First-principles data

CaZn2N2 (P-3m1) by an optimally tuned hybrid with spin-orbit coupling → calculated band gap 1.82 eV [experiment: band gap 1.92 eV (trigonal, isostructural to CaMg2N2, ceramic, 300 K, photoluminescence)]
Fr₅Co₂O₇ (Fmmm, #69) by r2SCAN+U → calculated band gap 0.96 eV
rock-salt lithium bromide by DD-r2SCANH with spin-orbit coupling → calculated band gap 7.73 eV [experiment: band gap 7.6 eV (NaCl structure)]
PbSbO₂I (Cmcm, #63) by r2SCAN+rVV10 → calculated band gap 2.03 eV [experiment: PbSbO2I (alloy, I4/mmm): band gap 2.48 eV (UV/Vis diffuse reflectance)]
LuCu₂BS₄ (I4̄2m, #121) by HSE06 → calculated band gap 0.89 eV
ZnTaO₃F (Pc, #7) by G0W0 with spin-orbit coupling → calculated band gap 5.73 eV
Cu₃InI₆ (P31m, #157) by HSE06 → calculated band gap 0.06 eV
brownmillerite Sr₂Mn₂O₅ (Ima2, #46) by r2SCAN+U → calculated band gap 1.15 eV
VCl₂F (Fddd, #70) by r²SCAN → calculated band gap 1.03 eV
KBaVS₄ (P2₁/m, #11) by PBE → calculated band gap 1.54 eV
Pt₃In₇ (Im3̄m, #229) by PBE → calculated band gap 0.00 eV
Tl2PbHfSe4 (C2/c) by HSE06 → calculated band gap 1.03 eV
Be₇B₂Se₁₀ (C2, #5) by r²SCAN → calculated band gap 2.17 eV
AgHgSI (Pmma, #51) by HSE06+D3 → calculated band gap 2.38 eV
TlSbO₃ (Fd3̄m, #227) by HSE06 → calculated band gap 0.73 eV
ReOs₆ (P6₃/m, #176) by r²SCAN → calculated band gap 0.00 eV
Mn₂FeAsO₈ (Cmmm, #65) by r2SCAN+U → calculated band gap 0.79 eV
PbF4 (P62) by HSE06 → calculated band gap 3.18 eV
InGe₂I₄Cl (Fmm2, #42) by HSE06 → calculated band gap 1.56 eV
diyttrium trisulfide (Pnma, #62) by HSE06 → calculated band gap 1.45 eV [experiment: Y2S3 (monoclinic, P21/m): band gap 2.58 eV]
Zr4MnN2 (I4/mmm) by r²SCAN → calculated band gap 0.00 eV
K₂Li₃InTe₄ (P4₂/nnm, #134) by DD-RSH-CAM with spin-orbit coupling → calculated band gap 2.81 eV
Na₃LiRe₄O₁₆ (P4̄3m, #215) by HSE06 → calculated band gap 6.27 eV
Cs₂Sn₂S₅ (I4̄2m, #121) by HSE06 → calculated band gap 2.80 eV
KInTe₂ (I4̄m2, #119) by HSE06 → calculated band gap 1.30 eV
FeThTe (Pnma, #62), spin polarisation off by r2SCAN+rVV10 → calculated band gap 0.44 eV
SrGaSiH (P63mc) by HSE06 → calculated band gap 0.40 eV
RbYbI3 (Pnma) by HSE06 → calculated band gap 3.25 eV
Cs₂Sr₃Si₈ (R3̄m, #166) by HSE06 → calculated band gap 1.63 eV
magnesium diazide (I4₁/amd, #141) by HSE06 → calculated band gap 5.74 eV
hexagonal perovskite RbMgH3 (P63/mmc) by GW (G0W0@r2SCAN) → calculated band gap 5.26 eV
cubic Th3P4-type trititanium tetranitride by HSE06 → calculated band gap 1.05 eV [experiment: Ti3N4 (phase not stated): optical gap 0.93 eV]